DFT results

Calculations on BiCdO2Br in P4mm with r2SCAN+rVV10 yield a ΔH$_f$ of -1.28 eV atom⁻¹.
With r²SCAN, we obtain for Ru$_2$B$_3$ in P6$_3$/mmc an atomic volume of 9.3 Å3/atom. Experimentally, Ru2B3 (P63/mmc) has a volume of 9.36 Å³/atom (diffraction).
Calculations on Ba$_5$Ga$_2$(211) in Ibam with RPBE (remark: on (211), next to Ba and Ga, at a higher saddle than the lowest, with the bond at 2.03 Å) yield an E$_{TS}$ for N$_2$ dissociation in RPBE of 0.13 eV.
Calculations on Ba8MgMn3O12 in Pm with r2SCAN+U yield a shear modulus of elasticity of 35 GPa and a modulus of elasticity in tension of 91 GPa.
Calculations on the (11-20) surface of LiMoIn26P26 in R3m with r2SCAN+rVV10 yield a surface formation energy of 0.80 J/m².
Calculations on SnNb2O6 in C2/c with a fit to the RPA's screening (on r2SCAN's bands) yield an inverse screening length μ of 1.36 Å⁻¹.
With r²SCAN, we obtain for LuHf2Os6 in R-3m a calculated E$_{gap}$ of 0.00 eV.
Calculations on α-PbO2-type GeO$_2$ in Pbcn with HSE yield a calculated E$_{gap}$ of 3.90 eV. Experiment gives GeO2 (rutile, P42/mnm) a band gap of 4.6 eV.
With r²SCAN, we obtain for PdAu$_7$(114) in I4/mmm a surface formation energy of 0.96 J/m².
Calculations on NH$_4$Tl$_3$Ge$_4$Cl$_{12}$ in P1 with r2SCAN+rVV10 yield a crystallographic density D$_x$ of 3.88 g cm⁻³, a signed distance to the hull of all other phases (positive above) of 15 meV atom⁻¹ and a cohesive energy (E$_{coh}$) of 3.19 eV atom⁻¹.
With r2SCAN+rVV10, we obtain for Zn$_3$BeS$_4$(100) in P$\bar{4}$3m a surface formation energy of 1.03 J/m².
With r²SCAN, we obtain for W$_2$NiRu in P4/mmm a crystallographic density D$_x$ of 15.77 g cm⁻³, a signed distance to the hull of all other phases (positive above) of 70 meV atom⁻¹, a cohesive energy (E$_{coh}$) of 6.69 eV atom⁻¹ and a total DOS at the Fermi energy of 0.56 per eV per atom.
Calculations on YScSb in P4/nmm with r2SCAN+rVV10 yield an atomic volume of 25.4 Å3/atom.
Calculations on the H$_{\mathrm{i}}$ defect in MnFe$_2$Sn$_3$ in Cmmm with r²SCAN yield a H binding energy (one added atom) of -0.11 eV, a change in cell volume induced by one extra hydrogen atom of 0.7 Å3, a M$_{tot}$(host cell + one H atom) − M$_{tot}$(host cell) of 0.04 μB and a total moment difference M$_{tot}$(host) − M$_{tot}$(host + one H atom) of -0.04 μB.
With r²SCAN, we obtain for Sc$_3$AlO$_6$ in Ia$\bar{3}$ a shear modulus of elasticity of 94 GPa and a modulus of elasticity in tension of 242 GPa.
Calculations on Li$_3$Ti$_5$Ir$_3$Pt$_2$Sn$_5$(103) in I$\bar{4}$m2 with r2SCAN+rVV10 (remark: may be polar) yield a surface formation energy of 1.96 J/m².